DFT results

With DFT-PBEsol, we obtain for GaAl2As3 (gallium aluminum arsenide) [No. 156] (biaxial ε_∥ = +1.2%, (0001) plane) a minimum optical phonon frequency ω_min at the Γ point (imaginary modes negative) of 58.27 cm-1.

With HSE06@PBE, we obtain for ordered Ba0.5Ca0.5ZrO3 [No. 123] (under 2.5 GPa pressure) a calculated smallest direct gap of 5.482 eV.

With DFT-PBE, we obtain for α-cristobalite O2Si a formation energy of -2.61 eV/atom. Experiment gives it a formation enthalpy of -908.3 kJ/mol (298 K).

Calculations on Li2RhScO4 [P-3m1] (at 7.5 GPa) with DFT-PBEsol yield a lattice parameter a of 3.106 Å, a unit cell dimension c of 10.91 Å, a calculated density of 4.113 g/cm³, an avg. NN distance r_NN of 1.807 Å, a shortest bond length from O to its first coordination sphere of 1.723 Å and a maximum first-shell O–neighbour separation r_max of 1.727 Å.

Calculations on Bi2FeAlO6 (bismuth iron aluminum oxide) [No. 146] with DFT-PBEsol yield a minimum optical phonon frequency ω_min at the Γ point (imaginary modes negative) of 87.38 cm-1.

Calculations on ZnO [F-43m] with rigid-ion Morse (force field) yield a volume of 11.7 Å³ per atom. Measurements on ZnO (P63mc) find a volume of 11.90 Å³/atom (298 K, diffraction).

Calculations on BN5Sc4 [No. 12] with r2SCAN+rVV10 yield a formation energy of -1.41 eV/atom.

Calculations on CCaNa4S [No. 187] with DFT-PBEsol (remark: doubtful) yield a density of states within about 0.2 eV of the Fermi energy of 0.127 states/eV per atom.